Calculated properties

formula & space group & system & theory & remark & result \\
\hline
Mn$_5$Rb$_2$Te$_6$ & Imm2 & - & PBE & - & crystal density 4.54 g/cm³; decomposition energy ΔE$_d$ (compound minus competing phases) 32 meV atom⁻¹; atomisation energy per atom 3.17 eV atom⁻¹ \\
ISV & P2$_1$/m & double counting: following, kelvin: 600 & PBEsol+DMFT at 600 K, paramagnetic & - & calculated paramagnetic-phase band gap from dynamical mean-field theory 0.0 eV; DMFT quasiparticle mass enhancement m*/m$_b$ 4.1; linear specific-heat coefficient γ (DMFT, per f.u.) 49.6 mJ/(mol K²); largest persistent on-site moment along one axis in the paramagnetic DMFT solution 1.9 Bohr magnetons; maximum root-mean-square z component of the instantaneous local moment in DMFT 2.38 Bohr magnetons \\
IrAu4Zn5 & P4/mmm & - & r2SCAN & - & modulus of elasticity in shear 34 GPa; Young's modulus 94 GPa \\
H$_2$KPd$_2$ & P-3m1 & - & r2SCAN & - & E$_{form}$ -0.06 eV atom⁻¹ \\
EuIrSi & Pnma & - & r2SCAN & - & calculated energy gap 0.00 eV \\
GdZn$_3$ & Pm-3m & - & r2SCAN & - & bulk modulus B 65 GPa \\
BaKSb & P6$_3$/mmc & - & vdW-DF3-opt2 & - & magnetic moment per atom 0.00 μB/atom \\
rhombohedral LAO & R-3c & - & G0W0 from r2SCAN & - & calculated minimum direct gap minus fundamental gap from G0W0, excluding exciton binding 0.11 eV \\
Ti2AgZn & I4/mmm & - & r2SCAN & - & magnetic moment per atom 0.00 μB/atom \\
YMnB4 & Pbam & - & r2SCAN & - & crystal density 5.33 g/cm³; decomposition energy ΔE$_d$ (compound minus competing phases) -57 meV atom⁻¹; atomisation energy per atom 6.01 eV atom⁻¹; N(E$_F$) 0.26 per eV per atom \\
BiPmPt$_6$ & Fm-3m & - & r2SCAN & 4f levels left out & calculated energy gap 0.00 eV \\
spinel CdS$_4$Y$_2$ & - & - & r2SCAN+D4 & - & E$_{form}$ -1.97 eV atom⁻¹ \\
BaCaGaRuO6 & I-4 & - & the learned potential PET-MAD, at its own relaxed structure and not DFT's & - & MLIP-relaxed volume 11.98 Å^3/atom; E$_f$ (MLIP energies, MLIP-relaxed geometries) -2.139 eV atom⁻¹; MLIP energy above competing phases (MLIP-relaxed structures) 114 meV atom⁻¹ \\
AlLi$_7$O$_{10}$P$_2$ & P2$_1$ & - & r2SCAN & - & volume per atom 9.8 Å^3/atom \\
Li$_7$S$_{13}$Sc$_3$Zr$_3$ & P3m1 & - & r2SCAN & - & volume per atom 18.3 Å^3/atom \\
Cl$_4$S$_2$Se$_8$ & P1 & - & r2SCAN+rVV10 & - & magnetic moment per atom 0.00 μB/atom \\
CoO$_4$Ta & P2/c & - & a Pourbaix diagram (r2SCAN+U, with tabulated energies of ions and oxides) & - & maximum fraction of atoms other than O and H dissolved or released as gas at pH 0 between 1.23 and 1.8 V 50 %; volume ratio of oxygen-containing solid products to the parent phase at its least stable potential between 1.23 and 1.8 V at pH 0 0.7; highest energy above the Pourbaix hull at pH 0 for potentials from 1.23 to 1.8 V 0.16 eV atom⁻¹ \\
O$_5$ReSr$_2$ & C2/m & - & r2SCAN & - & CO$_2$ uptake by weight in the first reaction step 4.0 % \\
Ba$_3$C$_3$IrN$_3$ & P-6 & - & HSE06 & - & calculated energy gap 0.00 eV \\
GeNi$_5$Si$_2$Sr & Cmcm & - & r2SCAN & - & E$_{form}$ -0.55 eV atom⁻¹ \\
Bi2Ge3Te6 & R3m & - & r2SCAN+D4 & - & magnetic moment per atom 0.00 μB/atom \\
Au$_2$CuO$_4$Rh & R-3m & - & r2SCAN & - & crystal density 10.50 g/cm³; decomposition energy ΔE$_d$ (compound minus competing phases) 71 meV atom⁻¹; N(E$_F$) 0.65 per eV per atom \\
Fe$_3$Pt & R-3m & double counting: fixed, kelvin: 600 & PBEsol+DMFT at 600 K with a fixed double counting & - & spectral weight on magnetic ions normalised to the total at the poorer edge of the DMFT energy gap, assigned 0 if there is no gap or a broad band sets it 0.0 % \\
Ta3C2 & Cmcm & - & r2SCAN & - & crystal density 15.12 g/cm³; atomisation energy per atom 8.33 eV atom⁻¹; N(E$_F$) 0.377 per eV per atom \\
Ge$_3$O$_8$Pb$_2$ & C2/m & - & PBE & - & volume per atom 14.2 Å^3/atom \\
Mn$_3$Ni$_6$Sb$_7$Zn$_4$ & R3 & - & r2SCAN & - & maximum local magnetic moment 3.93 Bohr magnetons; saturation magnetization 0.41 T; absolute spin polarisation at the Fermi level 12 %; energy of the lowest non-ferromagnetic order relative to the ferromagnetic state 46 meV per magnetic atom \\
Cr$_2$F$_6$Li & P1 & - & r2SCAN+U & - & maximum local magnetic moment 3.13 Bohr magnetons; saturation magnetization 0.77 T; energy of the lowest non-ferromagnetic order relative to the ferromagnetic state 2 meV per magnetic atom \\
Li3AgI4 & Pmn21 & - & HSE06 & - & calculated direct band gap 4.44 eV \\
As$_2$CuU & P4/nmm & - & r2SCAN & - & E$_{form}$ -0.71 eV atom⁻¹ \\
Os$_2$U & P6$_3$/mmc & - & r2SCAN & - & E$_{form}$ -0.15 eV atom⁻¹ \\
FeH$_3$Li & Pm-3m & - & r2SCAN & - & calculated direct band gap 1.02 eV \\
CoNi3Be4 & P4/mmm & - & r2SCAN & - & magnetic moment per atom 0.00 μB/atom \\